PET-OMat-S (machine-learned potential) gives Y2Co2AlAs (P4mm) a volume of 18.6 Å³/atom.
PET-OMAD-S (machine-learned potential) gives SnSi4C5 (P3m1) (under biaxial strain of -0.8% in the (0001) plane) a volume of 11.2 Å³/atom.
PBE+D3 gives cubic perovskite RbZnF3 (Pm-3m) (+1% biaxial strain in the (110) plane) a volume of 14.9 Å³/atom. Experimentally, unstrained RbZnF3 (P63/mmc) has a volume of 14.50 Å³/atom (diffraction).
r²SCAN gives Ta3Ni8Al (R3m) a volume of 12.4 Å³/atom.
GGA-PBEsol predicts that orthorhombic NiGe (Pnma) (+1.6% uniaxial strain along [100]) has a volume of 13.1 Å³/atom. Experiment gives unstrained NiGe (Pnma) a volume of 13.40 Å³/atom (diffraction).
GGA-PBEsol predicts that W4CS (I-4m2) has a volume of 13.7 Å³/atom.
r²SCAN gives rock salt ZrN a volume of 12.1 Å³/atom. In experiments on it, the volume is 11.99 Å³/atom (diffraction).
GGA-PBEsol predicts that Sr4ZrTi3O12 (Pmmm) (P = 6 GPa) has a volume of 12.0 Å³/atom.
GGA-PBE gives AgBSi (P63/mmc) (at 7.5 GPa) a volume of 13.5 Å³/atom.
MACE-MPA-0 (machine-learned potential) predicts that Ni3Cu3Sn2 (R3m) (P = 20 GPa) has a volume of 12.2 Å³/atom.
SevenNet-l3i5 (machine-learned potential) gives ZrNbTi2O8 (C222) a volume of 13.1 Å³/atom.
r²SCAN predicts that Nb3WO8 (Cmmm) (P = 12 GPa) has a volume of 11.2 Å³/atom.
GGA-PBEsol gives Sr2ZrTiO6 (Fm-3m) a volume of 12.9 Å³/atom.
PBE+D3(BJ) gives CdTe (under biaxial strain of -2.4% in the (001) plane) a volume of 34.3 Å³/atom. Experiment gives unstrained CdTe (F-43m) a volume of 34.01 Å³/atom (diffraction).
DFT-LDA gives GeSi2 (C2/m) (+3% strain applied along the [100] axis) a volume of 20.6 Å³/atom.
PET-OMAD-S (machine-learned potential) predicts that LiLaW2O8 (I-4) (-2% biaxial strain in the (001) plane) has a volume of 13.2 Å³/atom.